Computed values

| crystal | space group | system | observed | functional | remark | result |
|---|---|---|---|---|---|---|
| beta-molybdenum disilicide | P6222 | -1.5% uniaxial strain along [11-20], other dimensions held | unstrained MoSi2 (C11b, I4/mmm): refractive index = 4.755 (single crystal, at 590.4 nm, along c, ellipsometry) | HSE06 | - | onset energy of strong light absorption (abs. coeff. 10/μm) 1.729 eV; 589 nm reflectivity 50.14 %; refractive index n (λ = 589 nm) 5.629; Im(ñ) at 589 nm 1.100; refractive index n (λ = 193 nm) 3.290; Im(ñ) at 193 nm 3.437 |
| MoV4Ti | F-43m | - | - | PET-OMat-S (machine-learned potential) | - | G_VRH 43.32 GPa; aggregate Young's modulus Y (VRH) 119.9 GPa; second-order elastic constant C11 228.4 GPa; second-order elastic constant C12 143.3 GPa; second-order elastic constant C44 43.84 GPa; isotropic Poisson ratio (VRH) 0.384 |
| RbKZnS | F-43m | - | - | SevenNet-0 (machine-learned potential) | - | lowest Γ-point phonon frequency excluding acoustic modes (imaginary reported as negative) -55.41 cm-1 |
| Nb2P | Pnma | - | - | PBEsol | - | density of states within about 0.4 eV of the Fermi energy 0.610 states/eV per atom |
| C14H6Br2O2 | P-1 | at 4 GPa | - | LDA | doubtful | electron band mass 2.04 m₀ |
| ordered Sr0.75Ca0.25S | P4/mmm | - | - | PET-OMat-S+D3(BJ) (machine-learned potential) | - | G_VRH 35.89 GPa; aggregate Young's modulus Y (VRH) 87.77 GPa; second-order elastic constant C11 97.68 GPa; second-order elastic constant C12 43.90 GPa; second-order elastic constant C13 16.49 GPa; second-order elastic constant C33 125.7 GPa |
| Ga2IrHf5 | I4/mmm | - | - | r2SCAN+SOC | - | average volume per atom 18.6 Å3/atom |
| LaInSeTe | R3m | - | - | r2SCAN | - | second-order elastic constant C13 18.51 GPa; second-order elastic constant C33 38.82 GPa; second-order elastic constant C44 17.97 GPa; isotropic Poisson ratio (VRH) 0.261; speed of sound (longitudinal, polycrystalline) 3.007 km/s; vt (polycrystal) 1.711 km/s |
| Ga6Ba5 | P-6m2 | on the lattice of Ba5Al6 | - | PET-OMat-S (machine-learned potential) | - | bulk modulus K 20 GPa |
| C13H11Br2N2Sb | Cm | at 8 GPa | - | PBEsol | - | static εr 6.7 |
| carbon disulphide (CS2) | Cmce | at 3 GPa | - | mBEEF | - | directional harmonic mean hole mass ⟨1/mh*⟩⁻¹ 0.843 m₀ |
| La2STeH2 | P-3m1 | +2% uniaxial strain along [1-100] | - | HSE06 | - | strain averaged over the two transverse directions -0.441 % |
| IrZrSi | P-62m | - | - | vdW-DF-C09 | - | density of states within about 0.2 eV of the Fermi energy 0.502 states/eV per atom |
| B2 PdMn | - | - | volume = 15.63 Å³/atom (diffraction) | OFR2 | not the ground state | average volume per atom 14.6 Å3/atom |
| RhLaSiP | P4/nmm | - | - | TM | - | density of states within about 0.2 eV of the Fermi energy 0.406 states/eV per atom |
| Bi2SnIn9 | P4/mmm | - | - | r2SCAN | - | density of states within about 0.4 eV of the Fermi energy 0.483 states/eV per atom |
| Rb2PbHfSe4 | P2/m | - | - | PET-OMat-S (machine-learned potential) | - | G_VRH 19.94 GPa; aggregate Young's modulus Y (VRH) 49.81 GPa; isotropic Poisson ratio (VRH) 0.249; speed of sound (longitudinal, polycrystalline) 3.204 km/s; vt (polycrystal) 1.853 km/s; Debye temperature from elastic constants 194.6 K |
| sulvanite copper niobium sulfide | P-43m | - | - | optB88-vdW | - | directional harmonic mean hole mass ⟨1/mh*⟩⁻¹ 0.774 m₀ |
| SnIn4Cu3 | P4mm | - | - | PBEsol | - | average volume per atom 19.1 Å3/atom |
| CO2 | P42/mnm | - | - | LDA | - | electron band mass 1.16 m₀ |
| CuBSi4N4 | P-43m | - | - | r2SCAN | doubtful: the gap is so narrow that the bands may be inverted | electron band mass 0.35 m₀ |
| Cu5Ni2Al | C2/m | - | - | PBEsol+DMFT | - | calculated band-gap energy 0.00 eV |
| Al5CuCo4 | R-3m | - | - | r2SCAN | - | unit cell dimension a 4.024 angstrom; c 24.74 angstrom; ρ 6.234 g cm⁻³; mean distance to the closest neighbouring atom 2.437 angstrom; distance from cobalt to the closest atom in its first coordination shell 2.427 angstrom; first-shell Co bond distance (max.) 2.873 angstrom |
| PbLa2SrO6 | R-3 | - | - | HSE06 | - | calculated band-gap energy 3.97 eV |
| TaNbCr2Mo2 | Imm2 | - | - | PET-OMat-S (machine-learned potential) | without LO-TO splitting | ω_max(Γ) 366 cm-1 |
| W5MoN6 | P3m1 | -2% biaxial strain in the (0001) plane | - | HSE06 | - | calculated band-gap energy 0.00 eV |
| InRb2AsBr6 | R-3 | - | - | PET-OMat-S (machine-learned potential) | - | formation energy per atom -1.17 eV atom⁻¹ |
| Ru12La | I4/mmm | - | - | PET-OMat-S (machine-learned potential) | - | average volume per atom 15.7 Å3/atom |
| ZnHgSeTe | Pmm2 | on the lattice of CdZnSeTe | - | SevenNet-l3i5 (machine-learned potential) | - | bulk modulus K 45 GPa |
| TiPt | P4/mmm | - | - | PBEsol | - | density of states within about 0.4 eV of the Fermi energy 0.971 states/eV per atom; ΔE relative to P213 -141.3 meV atom⁻¹ |
| ZrK2Cs2Se4 | C222 | - | - | PBEsol | - | average volume per atom 48.0 Å3/atom |
| ZnAg2SiTe4 | I-4 | - | - | PBEsol | - | average volume per atom 28.8 Å3/atom |